DFT results

AuCu3-type ScGa3 by HISS -> computed bandgap energy 0.0 eV; vs experimental value: band gap 0 eV (a metal, no gap)
TaCo2Al5 [I4/mmm], at 6 GPa by HISS+SOC -> computed bandgap energy 0.0 eV
C7H6FN3O4S2 [#1], -1.2% (001) biaxial strain by HSE06+D3 -> computed bandgap energy 4.6 eV
Sn3Ga [#221], constrained to the Cu3Ga lattice by GGA-PBEsol -> computed bandgap energy 0.0 eV
Cs4RuO4 [#12] by HSE -> computed bandgap energy 1.9 eV
ZnSnSeTe [#38] by SCAN -> computed bandgap energy 0.0 eV
Ta2CoAg [Pmm2] by r²SCAN -> computed bandgap energy 0.0 eV
Ta2V3W [#166], -1% (11-20) biaxial strain by HSE -> computed bandgap energy 0.0 eV
Ir2NiSn [#123] by HISS -> computed bandgap energy 0.0 eV
MgTaRu2 [P4/mmm] by WC -> computed bandgap energy 0.0 eV
BaRhSO6 [#149], applied [0001]–[11-20] shear of +0.75% by GGA-PBEsol (remark: doubtful: the cells may differ in a second way, such as a distortion that only some of them made, so their differences needn't come from the stated change) -> computed bandgap energy 0.0 eV
Hf2ZrCrN4 [#47] by HSE -> computed bandgap energy 0.0 eV
Pt2In [#225], under 15 GPa by r²SCAN -> computed bandgap energy 0.0 eV
YAsSb [#129] by HSE -> computed bandgap energy 0.0 eV
WIrCo2 [Cmcm], -1.6% biaxial strain in the (010) plane by GGA-PBEsol -> computed bandgap energy 0.0 eV
Fe2Ir3 [#12], ↑↑↓ spin order by HSE -> computed bandgap energy 0.0 eV
Ba2Ge2AsP3 [#5], uniaxial [001] strain of +0.8% by M11 -> computed bandgap energy 4.7 eV
NiReS4 [Cmmm] by TPSS -> computed bandgap energy 0.0 eV
rock-salt CsH by WC -> computed bandgap energy 2.1 eV; vs experimental value: band gap 4.4 eV (at zero pressure)
antifluorite Rb2O by evGW@r2SCAN -> computed bandgap energy 3.5 eV
Ag [#139] by GGA-PBEsol -> computed bandgap energy 0.0 eV; vs experimental value: Ag (Fm-3m): band gap 0 eV (a metal, no gap)
Cu2CoS3 [#59] by HSE -> computed bandgap energy 0.0 eV
Ti3Sn5 [Pmmm], on the lattice of Ti3In5 by r²SCAN -> computed bandgap energy 0.0 eV
Au2Pb3 [P63/mmc] by HSE -> computed bandgap energy 0.0 eV